Calculated properties

LDA predicts that AuZr2 (I4/mmm) has a near-Fermi-level density of states (DOS, window half-width ≈ 0.2 eV) of 0.551 states/eV per atom and a ⟨vF⟩ of 4.198 10⁵ m/s. Measurements on unstrained LaCl3 (P63/m) find a band gap of 7.0 eV. LDA predicts that hexagonal lanthanum(III) chloride (P6_3/m) (under biaxial strain of -2.4% in the (0001) plane) has a theoretical bandgap energy of 4.04 eV. LDA predicts that Ge2Si (I-4m2) (under biaxial strain of -1% in the (001) plane) (remark: without LO-TO splitting) has a highest phonon wavenumber at q = 0 (without LO–TO splitting) of 409 cm^-1. PBEsol gives a freestanding sheet of Sb2O2ClBr (uniaxial ΔL/L0 = +2.4% along the in-plane direction orthogonal to a shortest lattice vector) an E_vac − E_VBM of 6.69 eV. When Mg0.5Zn0.5O (alloy) is measured, the band gap is 4.5 eV (film). r²SCAN gives ordered Mg0.5Zn0.5O (Cmmm) (+1.6% biaxial (001) strain at constant perpendicular cell length) a theoretical bandgap energy of 2.48 eV. r²SCAN gives GaYN2 (P4/mmm) a mean atomic volume of 12.6 Å³/atom. r²SCAN gives V6Li2NaO12 (P-3) a theoretical k-mesh bandgap (can be wider than the actual bandgap, values under 0.1 eV given as 0) of 0.00 eV. PBE predicts that AgLiClBr (P3m1) has a wavenumber of the lowest-lying optical phonon at the Brillouin zone centre (negative if imaginary) of 38.72 cm^-1. PET-OMAD-S (machine-learned potential) gives AlGa2N3 (Cm) (under biaxial strain of -3% in the (100) plane) a mean atomic volume of 10.7 Å³/atom. PBE predicts that rubidium nickel trichloride (RbNiCl3) (P6_3/mmc) (under biaxial strain of -0.75% in the (0001) plane) has a lattice strain perpendicular to the (0001) planes of 0.202 %. HSEsol predicts that aluminum orthovanadate (AlVO4) (Cmmm) has a theoretical lowest direct band-gap energy E_dir of 1.474 eV. PBEsol predicts that tantalum monocarbide (TaC) (Fm-3m) (with the lattice vectors of VC) has a nearest-neighbor distance averaged over all atoms of 2.062 Å and an average nearest-neighbor distance at the 6-coordinate Ta site of 2.062 Å. HSE06@PBE predicts that ZnPbS2 (R3m) has a theoretical lowest direct band-gap energy E_dir of 2.389 eV. SCAN predicts that Ti3Sn (Pm-3m) (-0.75% uniaxial strain along [001]) has a near-Fermi-level density of states (DOS, window half-width ≈ 0.2 eV) of 1.205 states/eV per atom and a ⟨vF⟩ of 1.925 10⁵ m/s. MACE-MPA-0+D3(BJ) (machine-learned potential) predicts that HfZrS3Se (P3m1) (+2% uniaxial strain along [0001]) has a wavenumber of the lowest-lying optical phonon at the Brillouin zone centre (negative if imaginary) of 21.18 cm^-1. PET-OMAD-S (machine-learned potential) predicts that Si5GeN8 (Cc) (+2.25% shear strain between [001] and [010]) has an E(ε) − E(0) of 1.920 meV atom⁻¹ and a τ_shear of 2.545 GPa. r²SCAN+D3(BJ) predicts that indium(III) nitride (InN) (P-6m2) (WC-type starting geometry) has a near-Fermi-level density of states (DOS, window half-width ≈ 0.2 eV) of 0.087 states/eV per atom. PBE predicts that a freestanding sheet of cobalt dichloride (CoCl2) (biaxial strain ε∥ = +2.4%) has a wavenumber of the lowest-lying optical phonon at the Brillouin zone centre (negative if imaginary) of 146.6 cm^-1. MACE-MPA-0 (machine-learned potential) predicts that SnPbAg (Fmmm) has a mean atomic volume of 25.6 Å³/atom. LAK gives Hf2TiS6 (C2/m) (-2% biaxial strain in the (001) plane) (remark: doubtful) an electron band mass of 0.66 m₀. PBE predicts that a freestanding sheet of AgBP2S6 (biaxial strain ε∥ = -0.75%) has an E_vac − E_CBM of 4.44 eV. MACE-MPA-0 (machine-learned potential) predicts that NiCu5Ti4 (P4/mmm) has a mean atomic volume of 14.0 Å³/atom. SCAN gives NbTaSi2 (P4/mmm) a near-Fermi-level density of states (DOS, window half-width ≈ 0.2 eV) of 0.602 states/eV per atom and a ⟨vF⟩ of 6.096 10⁵ m/s. PBEsol predicts that Co8Nb2MoTi (P3m1) has a theoretical bandgap energy of 0.00 eV.